Simulation summary

GGA-PBEsol gives Ag₃Au in Fm-3m an average volume per atom of 16.8 Å^3/atom.
revTPSS predicts that CaZn₂P₂ in P-3m1 has an average volume per atom of 18.7 Å^3/atom. In experiments on CaZn2P2 (P-3m1), the volume is 19.31 Å³/atom (diffraction).